In experiments on CuCl (sphalerite, F-43m), the bulk modulus is 39.3 GPa. With PBEsol, we obtain for cubic copper monochloride (Fm-3m, no. 225) a bulk modulus of 73 GPa.
Calculations on monoclinic Ce2Cl3Br3 (Pm, no. 6) with PBE yield a net moment of 0.2 μB/atom.
With PET-OMAD-S+D3(BJ) (machine-learned potential), we obtain for In5BP2As4 (P1) a bulk modulus of 56 GPa.
Experiment gives HgTe (F-43m) a shear modulus of 14.7 GPa and a Young's modulus of 39.4 GPa (290 K, Hill average from single-crystal stiffnesses). With PBEsol, we obtain for wurtzite HgTe (P63mc) a shear modulus (Hill average) of 13.78 GPa, a Young's modulus (Hill average) of 37.25 GPa, an elastic constant C11 of 61.38 GPa, an elastic constant C12 of 35.55 GPa, an elastic constant C13 of 27.33 GPa and an elastic constant C33 of 72.84 GPa.